Calculated properties

Task: estimate the r²SCAN+rVV10 result for rhodochrosite (MnCO3) (R-3c).
Answer: lattice constant a 4.762 Å and unit-cell parameter c 15.438 Å
In experiments on it, a = 4.777, c = 15.66 Å (rhodochrosite, synthetic).

Q: What does r²SCANh give for LaPt (Cmcm, No. 63)?
A: The lattice constant a is 3.985 Å, the cell parameter along the b axis is 11.143 Å and the unit-cell parameter c is 4.558 Å.
Measurements on it find a = 3.974, b = 11.037, c = 4.558 Å (on the paper's own axes).

Q: What does HSE06+D3 give for ZrI3 (Pmmn)?
A: The lattice constant a is 6.544 Å, the cell parameter along the b axis is 12.296 Å and the unit-cell parameter c is 7.104 Å.
When it is measured, a = 6.679, b = 12.594, c = 7.292 Å (293 K, diffraction, on the paper's own axes).

Task: estimate the r²SCAN+rVV10 result for Na2W2O7 (Cmce).
Answer: lattice constant a 7.198 Å, cell parameter along the b axis 11.777 Å and unit-cell parameter c 14.581 Å
When Na2W2O7 (Cmce) is measured, a = 7.216, b = 11.899, c = 14.716 Å (diffraction, on the paper's own axes).